{"compound": "Cu₂CdGeS₃Te", "space_group": "Cm", "system": "(010) slab, 15.8 Å thick film", "method": "WC", "computed smallest direct gap [eV]": 0.796}
{"compound": "Ca₂SnS₄", "space_group": "Pbam", "method": "sX-LDA", "computed smallest direct gap [eV]": 1.431}
{"compound": "CsNa₂Bi", "space_group": "P-3m1", "method": "sX-LDA", "remark": "doubtful: the gap is so narrow that the bands may be crossed or inverted", "computed smallest direct gap [eV]": 0.130}
{"compound": "CaSnO3", "system": "(110) film, about 12 Å thick (on the ordered crystal's own axes), with Ba for the outermost Ca", "method": "HSE06", "remark": "doubtful: the cells may differ in a second way, such as a distortion that only some of them made, so their differences needn't come from the stated change", "computed smallest direct gap [eV]": 3.638}
{"compound": "Sc₂BiSbO₈", "space_group": "Cmmm", "system": "(010) slab, 6.9 Å thick film", "method": "HISS", "computed smallest direct gap [eV]": 3.527}
{"compound": "Zr₂TiS₃Se₃", "space_group": "Cm", "method": "HSE06+D3", "computed smallest direct gap [eV]": 1.073}
{"compound": "CaZnPH", "space_group": "R-3m", "system": "(11-20) slab, 6.0 Å thick film", "method": "HSE06", "computed smallest direct gap [eV]": 2.006}
{"compound": "HgPbO₃", "space_group": "R-3", "system": "(11-20) slab, 8.7 Å thick film", "method": "HSE06", "computed smallest direct gap [eV]": 1.158}
{"compound": "CdZnSSe", "space_group": "Pmn21", "system": "(100) surface, 4.0 Å film", "method": "HISS", "computed smallest direct gap [eV]": 3.898, "experiment": "Cd0.5Zn0.5S0.5Se0.5 (wurtzite, P63mc): band gap 2.43 eV (film, 300 K, optical transmission)"}
{"compound": "CsLiPbSe₂", "system": "(001)-oriented film, thickness ≈ 10 Å, indices referred to the ordered cell", "method": "HSE06", "computed smallest direct gap [eV]": 2.296}
{"compound": "Ba₂ThCu₂Se₅", "space_group": "C2/m", "system": "(010) slab, 4.2 Å thick film", "method": "r2SCAN", "computed smallest direct gap [eV]": 1.998}
{"compound": "Rb₅Cl₄I", "space_group": "C2/m", "system": "(110) slab, 13.4 Å thick film", "method": "HSE06", "computed smallest direct gap [eV]": 4.834}
{"compound": "Sn2PtSe6", "space_group": "P-31m", "system": "sheet, 4 layers", "method": "HSE06", "computed smallest direct gap [eV]": 1.815}
{"compound": "Cu₂MoSe₄", "space_group": "I-42m", "system": "2D form, 1 layer thick", "method": "HSE06", "computed smallest direct gap [eV]": 2.135}
{"compound": "Ca₂BiF", "space_group": "P2₁/c", "system": "(001) slab, 10.3 Å thick film", "method": "HSE06", "computed smallest direct gap [eV]": 2.138}
{"compound": "KNaZnSe₂", "space_group": "C2/c", "method": "HSE06", "computed smallest direct gap [eV]": 2.793, "hole mass (harmonic mean over directions) [m_e]": 0.954}
{"compound": "Cd₄HgSe₅", "space_group": "R3m", "system": "(11-20) slab, 4.3 Å thick film", "method": "HSEsol", "computed smallest direct gap [eV]": 2.494}
{"compound": "Ge₂ZrF₈", "space_group": "C2/m", "method": "rVV10", "computed smallest direct gap [eV]": 4.411}
{"compound": "GaAlS₃", "space_group": "Pnma", "method": "HISS", "computed smallest direct gap [eV]": 4.350, "hole mass (harmonic mean over directions) [m_e]": 2.878}
{"compound": "CaAl₂Te₄", "space_group": "I422", "system": "(100) slab, 8.0 Å thick film", "method": "HSE06", "computed smallest direct gap [eV]": 2.790}
{"compound": "Bi₂O₂S", "space_group": "Pnnm", "system": "(001) slab, 9.5 Å thick film", "method": "MS2", "computed smallest direct gap [eV]": 0.730}
{"compound": "CsScS2", "space_group": "R3m", "system": "(11-20) surface, 17.2 Å film", "method": "HISS", "computed smallest direct gap [eV]": 3.349}
{"compound": "Ag2HgSnS3Te", "space_group": "Cm", "system": "(010) surface, 12.3 Å film", "method": "BEEF-vdW", "computed smallest direct gap [eV]": 0.912}
{"compound": "CdSiN₂", "space_group": "Pna2₁", "method": "HISS", "computed smallest direct gap [eV]": 4.136}